Simulation summary

Within r²SCAN, Ga2S3 in Imm2 is found to have an atomic volume of 21.9 Å3/atom. In the lab, Ga2S3 (Cc) shows a volume of 21.34 Å³/atom (294 K, diffraction).
InN in F-43m was studied in SCAN+rVV10, where its atomic volume equals 15.5 Å3/atom. Experiment gives InN (P63mc) a volume of 15.39 Å³/atom (diffraction).
Within MACE-MPA-0 (machine-learned potential), LaZnAl2Si in I4mm is found to have an atomic volume of 19.7 Å3/atom.
Within LDA, LaYSe2 in P4/mmm is found to have an atomic volume of 24.7 Å3/atom.
Within LDA, Mg2AgAlTe4 in I-42m is found to have an atomic volume of 30.6 Å3/atom.
Within LDA, CaMgTi2O6 in R3 is found to have an atomic volume of 10.7 Å3/atom.
AuS in C2/m (-0.75% biaxial strain in the (100) plane) was studied in r2SCAN+D3(BJ), where its atomic volume equals 21.6 Å3/atom.
Pt2ZnGa2 in P-3m1 was studied in r²SCAN, where its atomic volume equals 16.2 Å3/atom.
Within Tersoff (force field), ZnO in P3m1 (-1.2% biaxial strain in the (0001) plane) is found to have an atomic volume of 11.6 Å3/atom. Experimentally, unstrained ZnO (P63mc) has a volume of 11.90 Å³/atom (293 K, diffraction).
Cs2Pd3Se4 in Fmmm was studied in BEEF-vdW, where its atomic volume equals 31.4 Å3/atom.
Within r²SCAN, Rb3CdH5 in I4/mcm (+1.6% (001) biaxial strain) is found to have an atomic volume of 21.8 Å3/atom.
ZrNH in F-43m was studied in SCAN+rVV10, where its atomic volume equals 10.4 Å3/atom.
InSb3STe2Se3 in Cm was studied in r2SCAN+D3(BJ)-ATM, where its atomic volume equals 28.6 Å3/atom.
Within HSE06, V5Ag in P2/m is found to have an atomic volume of 13.7 Å3/atom.
Within r2SCAN+D3(BJ), HgP2 in P63/mmc (at 4 GPa) is found to have an atomic volume of 19.8 Å3/atom.
Within PET-OMat-S (machine-learned potential), Ge2N2O in Cmc21 (+1.6% biaxial strain in the (001) plane) is found to have an atomic volume of 14.7 Å3/atom. In experiments on unstrained Ge2N2O (Cmc21), the volume is 13.68 Å³/atom (diffraction).
Within r²SCAN, La4Se3S3 in Pmc21 is found to have an atomic volume of 26.9 Å3/atom.
Within PET-OMat-S (machine-learned potential), BaCuSiGe2 in I4mm is found to have an atomic volume of 21.0 Å3/atom.
Within rigid-ion Morse (force field), Mg3ZnO4 in Pm-3m (at 20 GPa) is found to have an atomic volume of 8.6 Å3/atom.
Within PBEsol, Y2AlN3 in Immm is found to have an atomic volume of 12.5 Å3/atom.
hexagonal diamond Si in P63/mmc (+1% (11-20) biaxial strain) was studied in r²SCAN, where its atomic volume equals 20.5 Å3/atom. When unstrained Si (Fd-3m) is measured, the volume is 20.02 Å³/atom (300 K, diffraction).
Y2FeZnC in P4/mmm (+2.4% uniaxial strain parallel to [110]) was studied in PET-OMat-S (machine-learned potential), where its atomic volume equals 18.2 Å3/atom.
LiSePS in Pm was studied in HSE06, where its atomic volume equals 19.4 Å3/atom.
Within SCAN+rVV10, CdZn3SeTe3 in R3m (at 2 GPa) is found to have an atomic volume of 27.0 Å3/atom.
Within r²SCAN, KNaCu2Te2 in C2/m is found to have an atomic volume of 26.2 Å3/atom.
Within PET-OMat-S (machine-learned potential), Mg8SeSTe6 in Pm is found to have an atomic volume of 31.8 Å3/atom.
Within PBEsol, KNaZnTe2 in I-4m2 is found to have an atomic volume of 30.4 Å3/atom.
Within r2SCAN+rVV10, SnGe4 in Imma (+2.4% (100) biaxial strain) is found to have an atomic volume of 25.8 Å3/atom.
ZrWSe4 in P2/m was studied in LDA, where its atomic volume equals 20.7 Å3/atom.
K3HCl2 in P-3m1 (+0.75% uniaxial strain parallel to [11-20]) was studied in r²SCAN, where its atomic volume equals 28.7 Å3/atom.
Within PBEsol, CoPdNi4 in P3m1 (-1.2% uniaxial strain parallel to [11-20]) is found to have an atomic volume of 11.2 Å3/atom.
Within PBEsol, Hg2SnGeP4 in I-4 is found to have an atomic volume of 23.5 Å3/atom.